1. PbCdTe2 (Pmn21), (100) surface, 4.6 Å film: GGA-PBE VBM depth below vacuum 5.16 eV
2. Sn2Si3Ge5 (I-4m2): GGA-PBEsol unit-cell edge length a 4.078 Å, c lattice constant 28.89 Å
3. CdZn2SeTe2 (P3m1): HSE06 computed smallest valence-to-conduction band gap at the same k-point 1.165 eV
4. SrZn2As2 (P-3m1), (11-20)-oriented surface, t_film = 4.3 Å: optB88-vdW computed band gap 1.56 eV
5. PdPtTe2 (R3m), phosphorus at the tellurium position (next to 3 Pd), 1 in every 14 substituted: PBE+D3(BJ) unit-cell edge length a 3.961 Å, c lattice constant 19.27 Å, avg. dopant–NN distance (3 neighbors) 2.319 Å, per-atom volume change ΔV/V_0 -1.777 %
6. L10 NiFe (P4/mmm), (101) surface, 16.5 Å film: r²SCAN net magnetic moment μ 1.80 μB/atom
7. Ta2O5 (Cmmm), (110)-oriented surface, t_film = 7.3 Å: LDA CBM depth below vacuum 4.23 eV [expt.: Ta2O5 (phase not stated): electron affinity = 3.3 eV]
8. TiPdSi2 (Pmc21), (010) surface, 9.5 Å film: GGA-PBEsol surface energy σ 1.55 J m-2
9. orthorhombic TiNiSi (Pnma), (010) surface, 7.3 Å film: PW91 work function φ 4.17 eV
10. NiAl, (110) thin film, around 12 angstroms thick, outermost aluminum swapped out for iron: vdW-DF work function φ 4.42 eV
11. CuCrS2 (R3m), (11-20)-oriented surface, t_film = 5.2 Å: GGA-PBE work function φ 5.04 eV
12. diamond cubic Si (Fd-3m): GGA-PBE volume 20.5 Å³/atom [expt.: volume = 20.02 Å³/atom (diffraction)]